Q: What does DFT-r2SCAN give for Zr4Ir4Si3Ge (space group Pm) (uniaxial strain ∥ [100]: -3%)?
A: The cell volume per atom is 16.0 Å3/atom.

Q: What does PET-OMAD-S+D3(BJ) (machine-learned potential) give for AgScSe2 (space group P3m1)?
A: The cell volume per atom is 22.0 Å3/atom.

Task: estimate the DFT-r2SCAN result for Pb2TiSnO6 (space group P4/mmm).
Answer: cell volume per atom 12.9 Å3/atom

Q: What does DFT-HSE06 give for Ca2NiN2 (space group C2/m)?
A: The cell volume per atom is 15.2 Å3/atom.
As measured, Ca2NiN2 (I4/mmm) has a volume of 15.56 Å³/atom (297 K, diffraction).

Q: What does PET-OMat-S (machine-learned potential) give for W2Rh2CoAl5 (space group P1) (chemically ordered, P1)?
A: The cell volume per atom is 14.1 Å3/atom.

Q: What does DFT-r2SCAN give for Ru2NiCu5 (space group C2/m)?
A: The cell volume per atom is 12.1 Å3/atom.

Task: estimate the DFT-r2SCAN result for Sn2Zn3Se2Te3 (space group C2/m).
Answer: cell volume per atom 25.2 Å3/atom

Q: What does DFT-PBEsol give for In4AlP4Sb (space group R3m) (uniaxial strain ∥ [0001]: +1%)?
A: The cell volume per atom is 26.1 Å3/atom.

Task: estimate the DFT-r2SCAN result for Ta2O5 (space group C2/m) (uniaxial strain ∥ [001]: +2.4%) (remark: doubtful: it relaxed to a cell whose proportions differ from the given one's by over 8%).
Answer: cell volume per atom 17.8 Å3/atom
In the lab, unstrained Ta2O5 (Pmmm) shows a volume of 12.73 Å³/atom (diffraction).

Task: estimate the r2SCAN+D3(BJ) result for C10H20N6NiO8S2 (space group P-1) (under 2 GPa pressure).
Answer: cell volume per atom 8.3 Å3/atom
Measurements on C10H20N6NiO8S2 (P-1) at ambient pressure find a volume of 9.36 Å³/atom (293 K, diffraction).

Q: What does DFT-PBEsol give for Ti3Se5 (space group C2/c) (uniaxial strain ∥ [010]: +3.6%)?
A: The cell volume per atom is 20.2 Å3/atom.

Task: estimate the DFT-r2SCAN result for CdH12TeO9 (space group R3).
Answer: cell volume per atom 9.5 Å3/atom

Q: What does DFT-r2SCAN give for SnGeSe2 (space group C2/m) (uniaxial strain ∥ [0001]: +1%)?
A: The cell volume per atom is 24.7 Å3/atom.

Task: estimate the PET-OMat-S (machine-learned potential) result for GeBi2Se4 (space group R-3m).
Answer: cell volume per atom 26.5 Å3/atom

Q: What does DFT-r2SCAN give for Sr2Pt4Si3 (space group I-4m2) (-3% biaxial strain in the (100) plane)?
A: The cell volume per atom is 19.0 Å3/atom.

Task: estimate the DFT (LDA) result for wurtzite InN (space group P63mc).
Answer: cell volume per atom 15.3 Å3/atom
When it is measured, the volume is 15.39 Å³/atom (diffraction).

Q: What does DFT-PBEsol give for Pb3HgTe4 (space group P1)?
A: The cell volume per atom is 32.7 Å3/atom.

Q: What does DFT-r2SCAN give for CdZn7S5Se3 (space group P3m1)?
A: The cell volume per atom is 21.5 Å3/atom.

Task: estimate the DFT-r2SCAN result for InCuTiCl6 (space group P312).
Answer: cell volume per atom 26.3 Å3/atom

Task: estimate the DFT-r2SCAN result for La2LuNiAl3Ge2 (space group Amm2) (uniaxial strain ∥ [010]: +1%).
Answer: cell volume per atom 21.1 Å3/atom

Task: estimate the HSE06+D3 result for C5N4 (space group R3c).
Answer: cell volume per atom 15.0 Å3/atom

Q: What does DFT-PBEsol give for ZnSiSbAs (space group I212121)?
A: The cell volume per atom is 24.2 Å3/atom.

Task: estimate the DFT-r2SCAN result for YCo2B2 (space group Fddd).
Answer: cell volume per atom 11.9 Å3/atom
In the lab, YCo2B2 (I4/mmm) shows a volume of 11.84 Å³/atom (diffraction).

Q: What does DFT-PBEsol give for Pb3Si3N8 (space group P-6) (-1.6% equibiaxial strain in (0001))?
A: The cell volume per atom is 13.3 Å3/atom.

Task: estimate the PET-OMat-S (machine-learned potential) result for Mg3LiCu2 (space group P4/mmm).
Answer: cell volume per atom 16.8 Å3/atom

Q: What does DFT-r2SCAN give for ScHf2VC4 (space group P2/m) (-4.5% biaxial strain in the (010) plane)?
A: The cell volume per atom is 10.8 Å3/atom.

Q: What does DFT-r2SCAN give for MgCd3Te4 (space group I-42m)?
A: The cell volume per atom is 34.9 Å3/atom.

Task: estimate the DFT-r2SCAN result for Sc3Ga2Al3N8 (space group Cmm2).
Answer: cell volume per atom 12.1 Å3/atom

Q: What does DFT-HSE06 give for LuVNO (space group P4/mmm)?
A: The cell volume per atom is 11.9 Å3/atom.

Task: estimate the DFT-PBEsol result for normal spinel Mg2SnO4.
Answer: cell volume per atom 11.3 Å3/atom

Q: What does DFT-HSE06 give for Mn3Pt4Cu (space group P4/mmm) (remark: not the ground state; doubtful: it relaxed to a cell whose proportions differ from the given one's by over 8%)?
A: The cell volume per atom is 14.9 Å3/atom.

Task: estimate the DFT-PBEsol result for NbRh (space group P4/mmm).
Answer: cell volume per atom 15.3 Å3/atom
Experiment gives NbRh (P4/mmm) a volume of 15.38 Å³/atom (diffraction).